Computed values

r2SCAN run on ordered TiSi₀.₅Ge₁.₅ in C2, no. 5, +1% strain applied along the [001] axis finished: DOS near E_F (about ±0.2 eV) = 0.342 states/eV per atom, energy difference ΔE with respect to the unstrained lattice = 1.190 meV per atom, uniaxial normal stress (compression negative) = 2.615 GPa
SCAN run on IrNiSi in F4̄3m, no. 216 finished: DOS near E_F (about ±0.2 eV) = 0.829 states/eV per atom, mean Fermi velocity ⟨v_F⟩ = 3.540 10⁵ m/s
LDA run on Mo₆GaAs in Pm3̄, no. 200, under biaxial strain of +2% in the (001) plane (remark: doubtful) finished: DOS near E_F (about ±0.2 eV) = 0.490 states/eV per atom
PBE run on TaWCrP₃ in P3m1, no. 156, constrained to the TaWMoP₃ lattice finished: DOS near E_F (about ±0.2 eV) = 0.602 states/eV per atom
PBEsol run on Li₂ScTaSe₄ in P2/m, no. 10 finished: DOS near E_F (about ±0.2 eV) = 0.415 states/eV per atom
PBE+D4 run on Ca₂CuO₂Cl₂ in I4/mmm, no. 139, under biaxial strain of +1.2% in the (001) plane finished: DOS near E_F (about ±0.2 eV) = 0.133 states/eV per atom
PBE run on Ru₃Pd₂Ge₂Si₃ in Cmmm, no. 65, P = 3 GPa (remark: doubtful) finished: DOS near E_F (about ±0.2 eV) = 0.315 states/eV per atom
PBE run on InGaNAs in R3m, no. 160, under biaxial strain of -1% in the (0001) plane finished: DOS near E_F (about ±0.2 eV) = 0.114 states/eV per atom, energy difference ΔE with respect to the unstrained lattice = 2.250 meV per atom, average of the two in-plane principal stresses (tension taken as positive) = -1.775 GPa
PBEsol run on Ni₂AsBr in P6̄m2, no. 187, P = 15 GPa finished: DOS near E_F (about ±0.2 eV) = 0.486 states/eV per atom, mean Fermi velocity ⟨v_F⟩ = 4.358 10⁵ m/s
LDA run on AuPdIn in P6₃/mmc, no. 194 finished: DOS near E_F (about ±0.2 eV) = 0.321 states/eV per atom
r2SCAN run on rock-salt ZrN finished: DOS near E_F (about ±0.2 eV) = 0.327 states/eV per atom, mean Fermi velocity ⟨v_F⟩ = 10.39 10⁵ m/s, Voigt–Reuss–Hill shear modulus = 157.0 GPa, polycrystalline Young's modulus (Hill) = 393.3 GPa, C11 = 562.6 GPa, C12 = 116.3 GPa; vs experiment: shear modulus = 160 GPa, Young's modulus = 510 GPa (fcc), C11 = 471 GPa (295 K, neutron scattering), C12 = 88 GPa (rock salt)
BLYP run on NbTiO₄ in I4̄m2, no. 119, constrained to the NbWO₄ lattice finished: DOS near E_F (about ±0.2 eV) = 0.562 states/eV per atom
r2SCAN run on 4H-Ag in P6₃/mmc, no. 194, under biaxial strain of +1.2% in the (0001) plane finished: DOS near E_F (about ±0.2 eV) = 0.260 states/eV per atom, mean Fermi velocity ⟨v_F⟩ = 14.19 10⁵ m/s
PW91 run on Ti₃Ru₅ in Im3̄m, no. 229 finished: DOS near E_F (about ±0.2 eV) = 0.919 states/eV per atom, spin polarization near the Fermi level = -17.46 %, maximum atom-resolved spin moment = 0.875 μB
PBEsol run on VS in Fm3̄m, no. 225 (remark: not the ground state) finished: DOS near E_F (about ±0.2 eV) = 1.426 states/eV per atom, mean Fermi velocity ⟨v_F⟩ = 2.976 10⁵ m/s, spin polarization near the Fermi level = 47.24 %, C11 = 256.1 GPa, C12 = 1.93 GPa, C44 = -7.56 GPa
PBEsol run on PtCu₅ in Cmmm, no. 65, +1% strain applied along the [001] axis finished: DOS near E_F (about ±0.2 eV) = 0.318 states/eV per atom, energy difference ΔE with respect to the unstrained lattice = 0.395 meV per atom, uniaxial normal stress (compression negative) = 1.072 GPa